According to DFT-PBEsol, filled skutterudite LaFe4P12 has a mean linear thermal expansion coefficient at 300 K (full QHA, PBEsol) of 7.2 ppm/°C and a PBEsol percentage of the other modes' thermal expansion cancelled at 300 K by phonons that stiffen on expansion of 0.0 %.
At the PBEsol, fully quasi-harmonic level, L12 ScAl3 shows a mean linear thermal expansion coefficient at 300 K (full QHA, PBEsol) of 13.7 ppm/°C. In the lab, it shows a linear thermal expansion coefficient of 16 10⁻⁶/K (polycrystal, 298 to 1173 K, push-rod dilatometry).